According to PBE, Sb at the As position (next to 2 Al and 2 Ga) in monoclinic Al1 As3 Ga2 (P2, no. 3) (1 of 12 replaced) has an a-axis lattice constant of 5.803 Å, a cell length b of 5.800 Å, a c lattice constant of 9.149 Å, a mean distance between the dopant and its 4 nearest neighbours of 2.625 Å and a ΔV/V (per-atom volumes) of 2.033 %.
At the r²SCAN+rVV10 level, Se at the S position (site 4 of 4) in 6R-tantalum disulfide (1 of 16 replaced) shows an a-axis lattice constant of 3.354 Å, a c lattice constant of 36.17 Å, a mean distance between the dopant and its 3 nearest neighbours of 2.615 Å and a ΔV/V (per-atom volumes) of 1.173 %.
According to PBEsol, Zn at the B position (site 2 of 4) in monoclinic Al1 B4 In1 N6 (Cm, no. 8) (1 of 12 replaced) has an a-axis lattice constant of 10.89 Å, a cell length b of 2.793 Å, a c lattice constant of 6.702 Å, a mean distance between the dopant and its 4 nearest neighbours of 1.945 Å and a ΔV/V (per-atom volumes) of 3.739 %.
According to r2SCAN, S at the N position (site 2 of 3) in trigonal C1 N5 Zr6 (P-3m1, no. 164) (doped with 20% sulfur) has an a-axis lattice constant of 3.300 Å, a c lattice constant of 16.78 Å, a mean distance between the dopant and its 6 nearest neighbours of 2.672 Å and a ΔV/V (per-atom volumes) of 7.698 %.
According to PBE, hexagonal Bi1 Mn2 Sb1 (P-6m2, no. 187) has an a-axis lattice constant of 4.205 Å, a c lattice constant of 5.700 Å, a mass density of 8.384 g/cc, a mean nearest-neighbour (NN) spacing of 2.784 Å and a minimum atomic pair distance r_min of 2.752 Å.
According to PBE, tetragonal tungsten trisulfide (P4/ncc, no. 130) has an a-axis lattice constant of 5.849 Å and a c lattice constant of 12.98 Å.
At the PBEsol level, orthorhombic magnesium metasilicate perovskite shows an a-axis lattice constant of 4.944 Å, a cell length b of 6.917 Å and a c lattice constant of 4.789 Å. Measurements on it find a = 4.932, b = 6.899, c = 4.775 Å (diffraction, on the paper's own axes).
According to PBE, WMoAl10 (P312) has an a-axis lattice constant of 4.916 Å and a c lattice constant of 8.885 Å.
At the PBE+D3(BJ) level, rhombohedral zinc silicon nitride (R3m, no. 160) shows an a-axis lattice constant of 3.057 Å, a c lattice constant of 15.55 Å, a mass density of 4.809 g/cc, a mean nearest-neighbour (NN) spacing of 1.779 Å and an average distance d_avg from Zn to the 4 nearest atoms of 1.977 Å.
At the PBE+D3(BJ) level, rhombohedral Bi1 S3 Sb3 Te3 (R3m, no. 160) shows an a-axis lattice constant of 4.114 Å and a c lattice constant of 56.94 Å.
At the PBEsol level, As substituting for Ge in GeSi7 (P-42m) (under -2.25% of biaxial strain in the (001) plane, 1 in 4) shows an a-axis lattice constant of 5.335 Å, a c lattice constant of 5.579 Å, a mean distance between the dopant and its 4 nearest neighbours of 2.405 Å and a ΔV/V (per-atom volumes) of 0.105 %.
At the PBE+D3(BJ) level, Hg at the In position (site 1 of 3) in trigonal Ga1 In3 Se2 Te2 (P3m1, no. 156) (doped with 8.33% mercury) shows an a-axis lattice constant of 4.116 Å, a c lattice constant of 16.70 Å, a mean distance between the dopant and its 4 nearest neighbours of 2.784 Å and a ΔV/V (per-atom volumes) of -0.776 %.